[r²SCAN] lanthanum yttrium aluminum oxide (LaYAl2O6) (P4/mmm, no. 123), under 20 GPa pressure: theoretical VBM–CBM gap = 3.82 eV
[r²SCAN+rVV10] 2H-MoTe2 (P63/mmc), -2% uniaxial strain along [11-20]: theoretical VBM–CBM gap = 0.88 eV [observed: unstrained MoTe2 (2H (alpha), P63/mmc): band gap 0.96 eV (77 K, scanning tunneling spectroscopy)]